Within RPBE, alpha-cesium chloride is found to have an atomic volume of 42.1 A^3/atom. Experiment gives CsCl (Pm-3m) a volume of 35.04 Å³/atom (diffraction).
1T-zirconium disulfide in P-3m1 was studied in HSE06 hybrid DFT, where its lattice parameter a equals 3.676 Å and its c-axis length equals 6.551 Å. As measured, it has a = 3.69, c = 5.86 Å (CdI2 type (C6)).
wurtzite-derived Zn2PN3 was studied in MS2, where its atomic volume equals 10.4 A^3/atom.
filled skutterudite CaFe4Sb12 was studied in optB86b-vdW, where its m_spin(Fe) equals 0.57 μ_B.